Computed values

In experiments on unstrained ZrO2 (monoclinic, P21/c), the smallest direct gap is 5.3 eV (electron energy loss spectroscopy). We ran HSE06@PBE on anatase-type ZrO2 (+1% uniaxial strain along [001], other dimensions held) and found that its theoretical minimum vertical band gap is 6.135 eV.
Experimentally, CdTe (F-43m) has a band gap of 1.45 eV (cubic). When zincblende CdTe is calculated with GW (G₀W₀@PBE), the theoretical minimum vertical band gap is 1.268 eV.
We ran WC on Li2LuCl5 (I4/m) (-2.25% uniaxial strain along [110]) and found that its theoretical minimum vertical band gap is 4.464 eV.
When ZnAl2O4 spinel (Fd-3m) (-1.6% uniaxial strain along [001]) is calculated with GLLB-SC, the theoretical minimum vertical band gap is 6.494 eV.
Measurements on GaN (P63mc) find a band gap of 3.4 eV (hexagonal). We ran GW (G₀W₀@PBE) on α-GaN and found that its theoretical minimum vertical band gap is 2.621 eV.
We ran HSE06@PBE on In4Ga2P5As (Pm) (+2% biaxial strain in the (100) plane) and found that its theoretical minimum vertical band gap is 0.938 eV.
Experiment gives SnSe2 (P-3m1) a smallest direct gap of 1.62 eV (optical measurement). We ran GW (G₀W₀@LDA) on 1T-SnSe2 (P-3m1) and found that its theoretical minimum vertical band gap is 1.206 eV.
We ran GW (G₀W₀@PBE) on ScAlO3 (R3c) and found that its theoretical minimum vertical band gap is 7.473 eV.
We ran r2SCAN+SOC on Al2PSb (R3m) (at 4 GPa) and found that its theoretical minimum vertical band gap is 0.807 eV.
We ran PBEsol on a sheet of Ga2Te2ClI (+1.5% biaxial strain in its plane) and found that its theoretical minimum vertical band gap is 1.734 eV.
We ran HSE06 on vacancy-ordered double perovskite Rb2TeCl6 and found that its theoretical minimum vertical band gap is 3.694 eV.
In experiments on TiO2 (P42/mnm), the smallest direct gap is 3.2 eV (rutile). We ran PBE on rutile TiO2 and found that its theoretical minimum vertical band gap is 1.851 eV.
We ran optB88-vdW on LaScBiAlO6 (R3) and found that its theoretical minimum vertical band gap is 2.641 eV.
When Na2Bi2Se3S (Imm2) is calculated with HSE06@PBE, the theoretical minimum vertical band gap is 0.991 eV.
When rhombohedral Al4C3 is calculated with HSE06, the theoretical minimum vertical band gap is 2.907 eV.
We ran HSE06 on Rb2Pd3Te4 (Fddd) and found that its theoretical minimum vertical band gap is 1.357 eV.
When ScAlN2 (P4/mmm) is calculated with GW (G₀W₀@PBE), the theoretical minimum vertical band gap is 1.712 eV.
We ran r2SCAN on TaNbO5 (Pm) (-1% biaxial strain in the (001) plane) and found that its theoretical minimum vertical band gap is 3.119 eV.
When CdZn3S2Se2 (Cmm2) (+2.4% biaxial strain in the (100) plane) is calculated with HSE06, the theoretical minimum vertical band gap is 1.977 eV.
When Ca2ScAsO6 (I4/m) is calculated with PBE, the theoretical minimum vertical band gap is 3.159 eV.
When YSc2In2N5 (R-3m) is calculated with HSE06, the theoretical minimum vertical band gap is 3.042 eV.
When a two-dimensional structure of ZrSnS4 (+0.5% biaxial strain in its plane) is calculated with LDA, the theoretical minimum vertical band gap is 0.775 eV.
When GeSiAs2O (Cc) (-1.2% biaxial strain in the (100) plane) is calculated with HSE06@PBE (remark: doubtful: the step to a band edge, which was taken from another method's bands, may not hold here), the theoretical minimum vertical band gap is 1.510 eV.
As measured, Ga0.75Al0.25As (alloy, F-43m) has a band gap of 1.81 eV (film, 300 K, direct, reflectivity). When Ga3AlAs4 (Amm2) is calculated with GW (G₀W₀@PBE), the theoretical minimum vertical band gap is 1.121 eV.
We ran HSEsol on Cu2ZnTiS4 (I-42m) and found that its theoretical minimum vertical band gap is 1.894 eV.
When Pb4SSeTe2 (P2/m) is calculated with PBE, the theoretical minimum vertical band gap is 0.616 eV.
Measurements on unstrained LaAlO3 (perovskite, R-3c) find a band gap of 5.6 eV. We ran HSE06@PBE on cubic LaAlO3 (+2.25% shear strain between [001] and [110]) and found that its theoretical minimum vertical band gap is 5.217 eV.
We ran HSE06@PBE on SnGeSe2 (Pmn21) (+2.4% biaxial strain in the (010) plane) and found that its theoretical minimum vertical band gap is 1.370 eV.
We ran LDA on SnSiO4 (Pmn21) and found that its theoretical minimum vertical band gap is 1.974 eV.
We ran HSE03 on NaCuH2S2 (C2) and found that its theoretical minimum vertical band gap is 3.854 eV.
When a sheet of BiSbSe3 (+1.2% biaxial strain in its plane) is calculated with GLLB-SC, the theoretical minimum vertical band gap is 1.351 eV.
We ran PBEsol on Al3GaP4 (P-43m) and found that its theoretical minimum vertical band gap is 1.490 eV.